cesium technetium bromide (Cs2TcBr5) in P4/mmm by DFT-HSE06 => calculated band gap 1.91 eV
rubidium strontium calcium chloride (RbSrCaCl5) in P21/c by r²SCAN+rVV10 => calculated band gap 6.03 eV
sodium bismuth titanate in P4mm by DFT-HSE06 => calculated band gap 3.15 eV; vs expt.: Bi0.5Na0.5TiO3 (rhombohedral perovskite, R3c): band gap = 3.3 eV
potassium beryllium phosphide (K4BeP2) in R-3m by DD-RSH-CAM => calculated band gap 2.63 eV
La2HfO2N2 in I4/mmm by DFT-PBE => calculated band gap 0.90 eV
barium iridium hydride (Ba2IrH5) in Cc by DFT-HSE06 => calculated band gap 1.01 eV
sodium lithium gallium sulfide (NaLi4GaS4) in I-4 by HSEsol => calculated band gap 3.86 eV
BePO3F in P21 by an optimally tuned hybrid => calculated band gap 11.15 eV
intermetallic Ba2Hg in I4/mmm by DFT-r2SCAN => calculated band gap 0.00 eV
calcium beryllium nitride (CaBe5N4) in I-4 by DFT-HSE06 => calculated band gap 3.99 eV
thorium nickel phosphide (ThNi2P2) in P4/nmm by DFT-HSE06 => calculated band gap 0.00 eV
Al(N3)3 in R32 by DD-RSH-CAM => calculated band gap 5.37 eV
CuCl2 in I41/a by r²SCAN+rVV10 => calculated band gap 0.70 eV
Ba2BiO3I in R-3 by DFT-HSE06 => calculated band gap 4.59 eV
RbSnBr3 in Pnma by DFT-HSE06 => calculated band gap 1.60 eV
lithium beryllium phosphate in P21/c by GW (G0W0@r²SCAN) => calculated band gap 10.12 eV
Ni3O2(PO4) in P-3m1 by DFT-PBE => calculated band gap 0.00 eV
Be(CN)2 in P-43m by DFT-PBE => calculated band gap 6.16 eV
Cu3PS4 in I-42m by DFT-HSE06 => calculated band gap 2.13 eV
CoO in P63/mmc by DFT-HSE06 => calculated band gap 3.14 eV
ZrCo2Be in Fm-3m by DFT-r2SCAN => calculated band gap 0.00 eV
holmium oxychloride in R-3m by DFT-HSE06 (remark: 4f levels left out) => calculated band gap 5.87 eV
cesium nickel oxide (Cs9Ni8O17) in Imm2 by r²SCAN+U => calculated band gap 1.60 eV
intermetallic YPt2Al in Pnma by DFT-r2SCAN => calculated band gap 0.00 eV
T′-La2PdO4 in I4/mmm, spin-unpolarized by DFT-PBE => calculated band gap 0.00 eV
silver bromide in P42/mmc by DFT-HSE06 => calculated band gap 1.48 eV; vs expt.: AgBr (Fm-3m): band gap = 2.68 eV
RbLiGe2S5 in P2221 by DD-r²SCANH with spin-orbit coupling => calculated band gap 3.78 eV
cubic cesium silver antimony bromide by HSEsol => calculated band gap 1.40 eV; vs expt.: band gap = 1.64 eV (double perovskite, indirect)
lutetium zirconium cobalt silicide (LuZrCo2Si6) in Cmcm, spin-unpolarized by DFT-r2SCAN => calculated band gap 0.00 eV
intermetallic Sc2MgGa2 in P4/mbm by DFT-PBE => calculated band gap 0.00 eV
PdSeCl in P-1 by DFT-HSE06 => calculated band gap 1.71 eV
lithium silver arsenide (Li2AgAs) in P63/mmc by DFT-PBE => calculated band gap 0.00 eV